LDA predicts that AlBP2 (space group P-4m2) has an average volume per atom of 15 Å³/atom.
r2SCAN predicts that CdCN2 (cadmium cyanamide) (space group R-3m) (+1.2% shear strain between [11-20] and [1-100]) has an average nearest-neighbor distance of 1.512 Å, a shortest N nearest-neighbour distance of 1.228 Å and a longest N–neighbour distance in the first coordination sphere of 1.228 Å.
r2SCAN predicts that LaBa2SbO6 (space group R-3) (remark: without LO-TO splitting) has a top zone-centre optical mode of 721 cm-1.
PBE0 gives MoCl6 (space group P-31m) (at 2 GPa) a computed electronic band gap of 2.4 eV.
LDA predicts that HfAgCuMgTe4 (space group I-4) (remark: doubtful: it includes the strain energy of another functional's geometry) has a ΔE_mix vs. I-42m MgCu2HfTe4 and I-42m MgAg2HfTe4 of -8.214 meV per atom.
HSE06+BSE predicts that HfMg2O4 (space group Imma) has a lowest direct exciton binding energy of 0.908 eV, an excitation energy of the lowest-lying bright excitonic state of 5.401 eV and a 589 nm refractive index with excitonic contributions included of 1.922.
WC predicts that PtRu (space group P4/mmm) has a density of states N(E) averaged over approximately EF ± 0.4 eV of 1.309 states/eV per atom.
r2SCAN predicts that A15 Fe (space group Pm-3n) (+1.2% biaxial strain in the (001) plane) has a calculated density of 7.590 g/cm³, an average nearest-neighbor distance of 2.365 Å, a shortest Fe nearest-neighbour distance of 2.277 Å, a longest Fe–neighbour distance in the first coordination sphere of 2.829 Å and an out-of-plane strain ε⊥ for the (001) orientation of -0.523 %. In the lab, unstrained Fe (bc cubic, Im-3m) shows a density of 7.86 g/cm³ (293 K).
PBEsol gives Sn2MgO3 (space group Pmm2) a formation energy from the elements of -1.5 eV per atom.
PET-OMat-S (machine-learned potential) gives cubic potassium tantalate (+3.6% shear strain between [001] and [110]) (remark: without LO-TO splitting) a top zone-centre optical mode of 523 cm-1. Experiment gives unstrained KTaO3 (Pm-3m) a highest zone-centre phonon of 546 cm⁻¹ (single crystal, 300 K, hyper-Raman scattering).
HSE06 predicts that GaAuO2 (space group P63/mmc) has a frequency of the lowest Γ-point optical mode (negative values denote imaginary frequencies) of 50.55 cm-1.
PBEsol gives LaKSeTe (space group R3m) an elastic tensor component C13 of 19.04 GPa, an elastic tensor component C33 of 42.40 GPa, an elastic tensor component C44 of 18.63 GPa, a Voigt-Reuss-Hill Poisson ratio ν_VRH of 0.255, a vL (polycrystal) of 3.411 km s⁻¹ and an aggregate shear-wave velocity VS of 1.956 km s⁻¹.
HSE06 gives AlCoRu (space group Cmcm) (+0.8% biaxial strain in the (001) plane) a density of states N(E) averaged over approximately EF ± 0.2 eV of 0.280 states/eV per atom, a spin polarisation near the Fermi level of -10.78 %, a largest local magnetic moment (spin contribution) of 2.305 Bohr magnetons, an energy relative to the unstrained structure of 1.814 meV per atom and a mean in-plane stress σ∥ (positive = tensile) of 2.867 GPa.
r2SCAN predicts that Ca2CuO3 (dicalcium cuprate) (space group Immm) (+2% biaxial strain in the (100) plane, other dimensions held) (remark: without LO-TO splitting) has a top zone-centre optical mode of 589 cm-1. Experiment gives unstrained Ca2CuO3 (Immm) a highest zone-centre phonon of 670 cm⁻¹ (powder, FTIR transmission).
AFQMC predicts that Li6NO5I (space group F-43m) has a cohesive energy (E_coh) of 3.794 eV per atom.
MACE-MPA-0 (machine-learned potential) gives AuAg2MnS4 (space group I-42m) (remark: doubtful: it relaxed to a cell whose proportions differ from the given one's by over 8%) an average volume per atom of 22 Å³/atom.